Calculated properties

When SiO2 (P42/mnm) is measured, the optical gap is 8.75 eV (single crystal, 290 K, optical absorption threshold). At the PBE+D3 level, stishovite (silica) shows a calculated widest gap near the Fermi level of 5.153 eV and a calculated gap between filled and empty levels of 5.153 eV. At the DFT-PBEsol level, Zn substituting for In in InP in I-4m2 (under +2% of biaxial strain in the (001) plane, 1 in 16) shows a lattice constant a of 4.233 Å, a lattice constant c of 5.676 Å, a mean distance from the doped site to its 4 nearest neighbours of 2.397 Å and a change in volume per atom of -1.313 %. At the HSE06@PBE level, an YAl₂N₃(110) slab in Cmc2₁ (10.0 Å thick layer) shows a calculated smallest direct gap of 3.080 eV. According to PET-MAD-S 1.6 (machine-learned potential), Mo₂WC₃ in R32 has a formation energy of -0.19 eV/atom.